Calculated properties

With HSE06@PBE, we obtain for In2Ga2P3As (Pmm2) a calculated widest gap near the Fermi level of 1.313 eV and a calculated gap between filled and empty levels of 1.313 eV.

With DFT-PBE, we obtain for Ga2PAs (P3m1) a calculated widest gap near the Fermi level of 0.764 eV and a calculated gap between filled and empty levels of 0.764 eV. In the lab, Ga2PAs (alloy, F-43m) shows a band gap of 2.0 eV (300 K).

Calculations on a nanosheet of ZrHfS4 with DFT-HSE06 yield a calculated widest gap near the Fermi level of 1.888 eV and a calculated gap between filled and empty levels of 1.888 eV.

Calculations on a neutral In antisite on the Ga site (site 2 of 3) in Ga3InO6 (Cm) (30-atom host supercell) with DFT-PBE yield a calculated widest gap near the Fermi level of 1.636 eV and a calculated gap between filled and empty levels of 1.636 eV. In the lab, In0.5Ga1.5O3 (alloy, monoclinic beta-Ga2O3 type (dominant), C2/m) shows a band gap of 4.55 eV (film).

With DFT-PBEsol, we obtain for Se substituting for B in BC2N (Pmm2) (1 in 8) a calculated widest gap near the Fermi level of 0.246 eV and a calculated gap between filled and empty levels of 0.000 eV. In experiments on undoped BC2N (phase not stated), the band gap is 2.0 eV.

Calculations on AlGa3In2N6 (P3m1) with LAK yield a calculated widest gap near the Fermi level of 1.102 eV and a calculated gap between filled and empty levels of 1.102 eV.

With DFT (LDA), we obtain for a neutral O-site vacancy in anatase-type zirconia (I4_1/amd) (30-atom host supercell) a calculated widest gap near the Fermi level of 3.105 eV and a calculated gap between filled and empty levels of 0.639 eV. In experiments on ZrO2 (phase not stated), the band gap is 5.8 eV (gate oxide).

With DFT (LDA), we obtain for PbSi2C3 (P6_3mc) a calculated widest gap near the Fermi level of 0.475 eV and a calculated gap between filled and empty levels of 0.475 eV.

With DFT-PBEsol, we obtain for substitutional P on the S site in ZnS (zinc sulfide) (Imm2) (biaxial ε_∥ = +0.75% on (110), 25% P) a calculated widest gap near the Fermi level of 1.939 eV and a calculated gap between filled and empty levels of 0.000 eV. In experiments on undoped ZnS (β, zincblende, F-43m), the band gap is 3.84 eV.

Calculations on InSb (indium antimonide) (P3m1) with r2SCANh yield a calculated widest gap near the Fermi level of 0.330 eV and a calculated gap between filled and empty levels of 0.330 eV. As measured, InSb (sphalerite, F-43m) has a band gap of 0.18 eV (at Γ).

With r2SCANh, we obtain for As substituting for S (next to 4 Cd) in Cd2ZnS3 (P3m1) (1 in 12) (remark: doubtful) a calculated widest gap near the Fermi level of 1.031 eV, a net spin moment of the cell of 1 μB and a largest spin moment on one atom of 0.311 μB.

With PBE0, we obtain for zincblende aluminum phosphide a calculated widest gap near the Fermi level of 3.180 eV and a calculated gap between filled and empty levels of 3.180 eV. When it is measured, the band gap is 2.5 eV (300 K).

With HSE06@PBE, we obtain for ZnMgO2 (R3m) a calculated widest gap near the Fermi level of 3.350 eV and a calculated gap between filled and empty levels of 3.350 eV. As measured, Mg0.5Zn0.5O (alloy) has a band gap of 4.5 eV (film, metastable solid solution).

Calculations on substitutional Al on the Si site (site 1 of 2) in 4H-silicon carbide (P6_3mc) (1/16 substitution) with DFT-PBEsol yield a calculated widest gap near the Fermi level of 1.935 eV and a calculated gap between filled and empty levels of 0.000 eV. Measurements on undoped SiC (4H, P63mc) find a band gap of 3.23 eV (approximate).

Calculations on CdZnTe2 (P-4m2) with PBE0@PBE yield a calculated widest gap near the Fermi level of 2.658 eV and a calculated gap between filled and empty levels of 2.658 eV.

With DFT-PBEsol, we obtain for substitutional In on the Si site (site 4 of 5) in SiGe (Cm) (1/15 substitution) (remark: doubtful) a calculated widest gap near the Fermi level of 0.358 eV. When Si0.5Ge0.5 (alloy, amorphous) is measured, the optical gap is 1.43 eV (film, hydrogenated a-Si,Ge:H, about 50 at.% Ge, magnetron sputtered, Tauc plot).

With HSE06@PBE, we obtain for a neutral Al antisite on the Ga site (site 1 of 2) in AlGa4Sb5 (Cm) (30-atom host supercell) a calculated widest gap near the Fermi level of 0.980 eV and a calculated gap between filled and empty levels of 0.980 eV. Experiment gives Al0.2Ga0.8Sb (alloy, F-43m) a band gap of 0.94 eV (300 K, cast ingot, p-type 8.6e17 to 2.8e18 cm-3, optical).

Calculations on substitutional Mg on the Zn site in InGaZnO4 (IGZO) (R3m) (1/4 substitution) with HSE06@PBE yield a calculated widest gap near the Fermi level of 3.061 eV and a calculated gap between filled and empty levels of 3.061 eV. In the lab, undoped InGaZnO4 (R-3m) shows a band gap of 3.5 eV (single crystal).

Calculations on substitutional Fe on the Mn site (site 1 of 2) in Mn2YO4 (C2/c) (25% Fe substitution) with vdW-DF-cx (remark: not the ground state) yield a calculated widest gap near the Fermi level of 0.308 eV and a calculated gap between filled and empty levels of 0.000 eV.

With DFT-PBE, we obtain for Zn2CdS2Se (P3m1) a calculated widest gap near the Fermi level of 0.716 eV and a calculated gap between filled and empty levels of 0.716 eV.

With DFT-HSE06, we obtain for Sn substituting for As in InAlAsP (P3m1) (1 in 9) a calculated widest gap near the Fermi level of 1.159 eV, a calculated gap between filled and empty levels of 0.105 eV and a largest spin moment on one atom of 0.192 μB.

Calculations on a neutral Ge antisite on the Se site in GaAuGeSe4 (I-4) (35-atom host supercell) with HSE06@PBE yield a calculated widest gap near the Fermi level of 0.815 eV and a calculated gap between filled and empty levels of 0.815 eV.

Calculations on chalcopyrite MgSiP2 (I-42d) with DFT-PBEsol yield a calculated widest gap near the Fermi level of 1.146 eV and a calculated gap between filled and empty levels of 1.146 eV. When it is measured, the band gap is 2.03 eV (chalcopyrite, 298 K, pseudodirect, E perpendicular to c, photoconductivity).

Calculations on Sn2Hf2S7Se (Cm) with DFT-r2SCAN yield a calculated widest gap near the Fermi level of 0.599 eV and a calculated gap between filled and empty levels of 0.599 eV.

Calculations on a neutral Zn antisite on the Cd site (site 3 of 3) in Zn3Cd3S5Se (P3m1) (36-atom host supercell) with DFT (LDA) yield a calculated widest gap near the Fermi level of 0.464 eV and a calculated gap between filled and empty levels of 0.464 eV.

Calculations on substitutional Sn on the Hf site in t-hafnium oxide (1/8 substitution) with PBE0@PBE yield a calculated widest gap near the Fermi level of 6.592 eV and a calculated gap between filled and empty levels of 6.592 eV. Experiment gives undoped HfO2 (phase not stated) a band gap of 5.5 eV (bulk).

With DFT-r2SCAN, we obtain for substitutional Ba on the K site (10-fold site) in ZnK4P2 (R-3m) (1/16 substitution) a calculated widest gap near the Fermi level of 1.300 eV and a calculated gap between filled and empty levels of 0.000 eV.

Calculations on substitutional Sn on the Sb site (site 1 of 3) in a sheet of BiSb3Se6 (1/6 substitution) with rev-vdW-DF2 yield a calculated widest gap near the Fermi level of 0.215 eV and a calculated gap between filled and empty levels of 0.000 eV.

Calculations on substitutional Cl on the O site (site 1 of 2) in GaIn2LuO6 (R3) (1/24 substitution) with DFT-PBE yield a calculated widest gap near the Fermi level of 1.726 eV and a calculated gap between filled and empty levels of 0.000 eV.

Calculations on SiGe5C6 (P31m) with DFT-r2SCAN yield a calculated widest gap near the Fermi level of 2.714 eV and a calculated gap between filled and empty levels of 2.714 eV.

Calculations on CdZn3S4 (P3m1) with DFT-PBE yield a calculated widest gap near the Fermi level of 1.664 eV and a calculated gap between filled and empty levels of 1.664 eV. Measurements on Cd0.25Zn0.75S (alloy, P63mc) find a band gap of 3.2 eV (film, optical absorption).

With vdW-DF2, we obtain for Al2Ga3As5 (Cm) a calculated widest gap near the Fermi level of 0.697 eV and a calculated gap between filled and empty levels of 0.697 eV. Experiment gives Al0.40Ga0.60As (alloy, F-43m) a band gap of 1.92 eV (film, 296 K, band-edge photoluminescence peak energy, composition by AES).